First-principles data

Q: What does DFT (r2SCAN) give for TaNi₄P₂ (No. 136)?
A: The unscreened plasma energy of free electrons is 2.81 eV, the least unscreened plasma energy over polarisations is 2.71 eV, the lowest plasmon is 22.48 eV, the sunlight absorbed by an opaque piece is 44 %, the daylight through a 10 nm film is 30 % and the width of hyperbolic range is 0.00 eV.

Task: estimate the DFT (r2SCAN) result for CaRhPtGa2 (I-4m2).
Answer: unscreened plasma energy of free electrons 4.70 eV, least unscreened plasma energy over polarisations 4.26 eV, lowest plasmon 13.66 eV, plasmonic quality −ε1/ε2 at 633 nm 0.17, sunlight absorbed by an opaque piece 40 % and daylight through a 10 nm film 26 %

Q: What does DFT (r2SCAN) give for Ti3Ir4In (P4/mmm)?
A: The unscreened plasma energy of free electrons is 4.18 eV, the least unscreened plasma energy over polarisations is 2.82 eV, the lowest plasmon is 13.11 eV, the sunlight absorbed by an opaque piece is 43 %, the daylight through a 10 nm film is 14 % and the width of hyperbolic range is 0.00 eV.

Task: estimate the r2SCAN+rVV10 result for Sr₄Ni₃Bi₈ (No. 115).
Answer: unscreened plasma energy of free electrons 4.49 eV, least unscreened plasma energy over polarisations 0.89 eV, lowest plasmon 13.23 eV, plasmonic quality −ε1/ε2 at 633 nm 0.87, sunlight absorbed by an opaque piece 38 % and daylight through a 10 nm film 54 %

Q: What does r2SCAN+rVV10 give for NdTe₂Se (No. 63)?
A: The unscreened plasma energy of free electrons is 6.43 eV, the least unscreened plasma energy over polarisations is 0.37 eV, the lowest plasmon is 2.93 eV, the width of clear window above plasmon is 0.00 eV, the plasmonic quality −ε1/ε2 at 633 nm is 1.7 and the sunlight absorbed by an opaque piece is 40 %.

Task: estimate the DFT (r2SCAN) result for Mg₈Ir₂Sn (No. 71).
Answer: unscreened plasma energy of free electrons 3.85 eV, least unscreened plasma energy over polarisations 3.12 eV, lowest plasmon 13.34 eV, plasmonic quality −ε1/ε2 at 633 nm 0.20, sunlight absorbed by an opaque piece 37 % and daylight through a 10 nm film 24 %

Task: estimate the DFT (r2SCAN) result for Ca2Pd4SnSi3 (P-4m2).
Answer: unscreened plasma energy of free electrons 5.14 eV, least unscreened plasma energy over polarisations 3.22 eV, lowest plasmon 14.32 eV, plasmonic quality −ε1/ε2 at 633 nm 1.0, sunlight absorbed by an opaque piece 32 % and daylight through a 10 nm film 39 %

Task: estimate the DFT (r2SCAN) result for Cu₆AuZn₅ (No. 71).
Answer: unscreened plasma energy of free electrons 7.97 eV, least unscreened plasma energy over polarisations 7.49 eV, lowest plasmon 12.74 eV, plasmonic quality −ε1/ε2 at 633 nm 5.9, sunlight absorbed by an opaque piece 17 % and daylight through a 10 nm film 56 %

Task: estimate the DFT (r2SCAN) result for Pt.
Answer: unscreened plasma energy of free electrons 8.86 eV, plasmonic quality −ε1/ε2 at 633 nm 1.2, sunlight absorbed by an opaque piece 19 %, daylight through a 10 nm film 17 % and mean interband ε2 from 800 to 2500 nm 52
Experiment gives Pt (Fm-3m) a plasma energy of 5.15 eV (Drude fit by eye to infrared optical constants).

Task: estimate the DFT (r2SCAN) result for Hf₂Cu₂Sn (No. 127).
Answer: unscreened plasma energy of free electrons 2.40 eV, least unscreened plasma energy over polarisations 2.19 eV, lowest plasmon 16.21 eV, sunlight absorbed by an opaque piece 45 %, daylight through a 10 nm film 24 % and width of hyperbolic range 0.00 eV

Q: What does DFT (r2SCAN) give for InGa₂Sn₄ (No. 65)?
A: The unscreened plasma energy of free electrons is 7.70 eV, the least unscreened plasma energy over polarisations is 6.68 eV, the lowest plasmon is 13.15 eV, the plasmonic quality −ε1/ε2 at 633 nm is 1.4, the sunlight absorbed by an opaque piece is 15 % and the daylight through a 10 nm film is 12 %.

Q: What does DFT (r2SCAN) give for YTiSn (No. 129)?
A: The unscreened plasma energy of free electrons is 2.60 eV, the least unscreened plasma energy over polarisations is 1.66 eV, the lowest plasmon is 14.42 eV, the sunlight absorbed by an opaque piece is 52 %, the daylight through a 10 nm film is 25 % and the width of hyperbolic range is 0.00 eV.

Task: estimate the DFT (r2SCAN) result for MgPd₆Pt₅ (No. 65).
Answer: unscreened plasma energy of free electrons 4.65 eV, least unscreened plasma energy over polarisations 4.16 eV, lowest plasmon 22.32 eV, plasmonic quality −ε1/ε2 at 633 nm 0.98, sunlight absorbed by an opaque piece 24 % and daylight through a 10 nm film 22 %

Task: estimate the DFT (r2SCAN) result for YNi₄As₂ (No. 136).
Answer: unscreened plasma energy of free electrons 2.92 eV, least unscreened plasma energy over polarisations 2.55 eV, lowest plasmon 18.66 eV, plasmonic quality −ε1/ε2 at 633 nm 0.16, sunlight absorbed by an opaque piece 44 % and daylight through a 10 nm film 34 %

Task: estimate the DFT (r2SCAN) result for CaLaRhCu (Amm2).
Answer: unscreened plasma energy of free electrons 3.53 eV, least unscreened plasma energy over polarisations 2.76 eV, lowest plasmon 9.31 eV, plasmonic quality −ε1/ε2 at 633 nm 0.10, sunlight absorbed by an opaque piece 45 % and daylight through a 10 nm film 31 %

Q: What does DFT (r2SCAN) give for NiSn₄ (No. 68)?
A: The unscreened plasma energy of free electrons is 5.19 eV, the least unscreened plasma energy over polarisations is 5.01 eV, the lowest plasmon is 14.18 eV, the plasmonic quality −ε1/ε2 at 633 nm is 0.52, the sunlight absorbed by an opaque piece is 28 % and the daylight through a 10 nm film is 12 %.

Q: What does DFT (r2SCAN) give for CaRhAuGa₂ (No. 129)?
A: The unscreened plasma energy of free electrons is 4.98 eV, the least unscreened plasma energy over polarisations is 3.85 eV, the lowest plasmon is 12.09 eV, the plasmonic quality −ε1/ε2 at 633 nm is 0.66, the sunlight absorbed by an opaque piece is 31 % and the daylight through a 10 nm film is 31 %.

Q: What does DFT (r2SCAN) give for YCoGa₄ (No. 51)?
A: The unscreened plasma energy of free electrons is 2.44 eV, the least unscreened plasma energy over polarisations is 2.33 eV, the lowest plasmon is 14.58 eV, the sunlight absorbed by an opaque piece is 42 %, the daylight through a 10 nm film is 16 % and the width of hyperbolic range is 0.00 eV.

Q: What does DFT (r2SCAN) give for Ca₂Ir₂GaSn₃ (No. 8)?
A: The unscreened plasma energy of free electrons is 4.30 eV, the least unscreened plasma energy over polarisations is 3.49 eV, the lowest plasmon is 15.08 eV, the sunlight absorbed by an opaque piece is 46 %, the daylight through a 10 nm film is 33 % and the width of hyperbolic range is 0.00 eV.

Task: estimate the DFT (r2SCAN) result for BaCaMg2 (P4/mmm).
Answer: unscreened plasma energy of free electrons 3.81 eV, least unscreened plasma energy over polarisations 3.48 eV, lowest plasmon 8.71 eV, plasmonic quality −ε1/ε2 at 633 nm 0.37, sunlight absorbed by an opaque piece 35 % and daylight through a 10 nm film 36 %

Task: estimate the DFT (r2SCAN) result for Y₆Pd₅Cu (No. 65).
Answer: unscreened plasma energy of free electrons 5.52 eV, least unscreened plasma energy over polarisations 5.39 eV, lowest plasmon 11.22 eV, plasmonic quality −ε1/ε2 at 633 nm 0.62, sunlight absorbed by an opaque piece 39 % and daylight through a 10 nm film 50 %

Task: estimate the DFT (r2SCAN) result for BaLa2In3 (P4/mmm).
Answer: unscreened plasma energy of free electrons 3.37 eV, least unscreened plasma energy over polarisations 2.73 eV, lowest plasmon 9.76 eV, plasmonic quality −ε1/ε2 at 633 nm 0.23, sunlight absorbed by an opaque piece 40 % and daylight through a 10 nm film 25 %

Q: What does DFT (r2SCAN) give for Pd₆AuIn (No. 12)?
A: The unscreened plasma energy of free electrons is 5.03 eV, the least unscreened plasma energy over polarisations is 4.59 eV, the plasmonic quality −ε1/ε2 at 633 nm is 0.53, the sunlight absorbed by an opaque piece is 34 %, the daylight through a 10 nm film is 27 % and the width of hyperbolic range is 0.00 eV.

Task: estimate the DFT (r2SCAN) result for La2Cu4Zn3Ga (P-4m2).
Answer: unscreened plasma energy of free electrons 3.85 eV, least unscreened plasma energy over polarisations 3.15 eV, lowest plasmon 12.33 eV, plasmonic quality −ε1/ε2 at 633 nm 0.82, sunlight absorbed by an opaque piece 31 % and daylight through a 10 nm film 31 %

Task: estimate the DFT (r2SCAN) result for FeNiRh₂ (No. 119).
Answer: unscreened plasma energy of free electrons 4.40 eV, least unscreened plasma energy over polarisations 4.21 eV, plasmonic quality −ε1/ε2 at 633 nm 0.38, sunlight absorbed by an opaque piece 31 %, daylight through a 10 nm film 11 % and width of hyperbolic range 0.00 eV

Q: What does DFT (r2SCAN) give for Rh3PtBi4 (P2/m)?
A: The unscreened plasma energy of free electrons is 5.80 eV, the least unscreened plasma energy over polarisations is 5.32 eV, the lowest plasmon is 14.84 eV, the plasmonic quality −ε1/ε2 at 633 nm is 0.58, the sunlight absorbed by an opaque piece is 34 % and the daylight through a 10 nm film is 31 %.

Task: estimate the DFT (r2SCAN) result for LaRhCuGaSn (No. 129).
Answer: unscreened plasma energy of free electrons 4.37 eV, least unscreened plasma energy over polarisations 2.78 eV, lowest plasmon 12.84 eV, plasmonic quality −ε1/ε2 at 633 nm 0.46, sunlight absorbed by an opaque piece 39 % and daylight through a 10 nm film 37 %

Q: What does DFT (r2SCAN) give for Rh₃In₂S₂ (No. 166)?
A: The unscreened plasma energy of free electrons is 3.05 eV, the lowest plasmon is 14.35 eV, the plasmonic quality −ε1/ε2 at 633 nm is 0.05, the sunlight absorbed by an opaque piece is 52 %, the daylight through a 10 nm film is 33 % and the width of hyperbolic range is 0.00 eV.

Task: estimate the DFT (r2SCAN) result for Y₅Au₄Al (No. 123).
Answer: unscreened plasma energy of free electrons 4.22 eV, least unscreened plasma energy over polarisations 3.34 eV, lowest plasmon 12.22 eV, plasmonic quality −ε1/ε2 at 633 nm 0.31, sunlight absorbed by an opaque piece 41 % and daylight through a 10 nm film 38 %

Task: estimate the DFT (r2SCAN) result for Mg₄Rh (No. 55).
Answer: unscreened plasma energy of free electrons 5.69 eV, least unscreened plasma energy over polarisations 5.27 eV, lowest plasmon 11.25 eV, plasmonic quality −ε1/ε2 at 633 nm 0.53, sunlight absorbed by an opaque piece 29 % and daylight through a 10 nm film 30 %

Task: estimate the DFT (r2SCAN) result for ScIr₅P (No. 123).
Answer: unscreened plasma energy of free electrons 5.04 eV, least unscreened plasma energy over polarisations 4.68 eV, sunlight absorbed by an opaque piece 39 %, daylight through a 10 nm film 21 %, width of hyperbolic range 0.00 eV and mean interband ε2 from 800 to 2500 nm 45

Task: estimate the DFT (r2SCAN) result for La₃Au₄Al₄ (No. 71).
Answer: unscreened plasma energy of free electrons 4.07 eV, least unscreened plasma energy over polarisations 3.10 eV, lowest plasmon 12.25 eV, plasmonic quality −ε1/ε2 at 633 nm 0.23, sunlight absorbed by an opaque piece 41 % and daylight through a 10 nm film 34 %